{"compound": "monoclinic NTiZr₂", "space_group": "C2/m, no. 12", "method": "DFT (r2SCAN)", "lattice constant a [angstrom]": 5.268, "b [angstrom]": 9.968, "lattice constant c [angstrom]": 3.325, "ρ_calc [g/cm³]": 5.989, "average nearest-neighbour interatomic distance [angstrom]": 2.150, "Ti–neighbour distance averaged over the 2 closest atoms [angstrom]": 2.044}
{"compound": "hexagonal Al₆Ba₅", "space_group": "P-6m2, no. 187", "system": "Al_Ba[0] center (14-fold site), calculated in a cell of 33 atoms", "method": "r²SCAN+D4", "density of electronic states g(E) within roughly 0.4 eV on either side of the Fermi level [states/eV per atom]": 0.649}
{"compound": "TiVCoAl", "system": "(110) film, about 8 Å thick", "method": "DFT (PBEsol)", "work function φ [eV]": 4.50}
{"compound": "hexagonal AlNi₃", "space_group": "P6₃/mmc, no. 194", "experiment": "AlNi3 (cubic Cu3Au type (L1_2), Pm-3m): ordered moment 0.075 μB (for Ni, magnetisation)", "method": "DFT (PBEsol)", "density of electronic states g(E) within roughly 0.2 eV on either side of the Fermi level [states/eV per atom]": 1.059, "spin polarisation of the electronic states near the Fermi level [%]": -35.35, "largest local spin magnetic moment μ_spin [μ_B]": 0.162}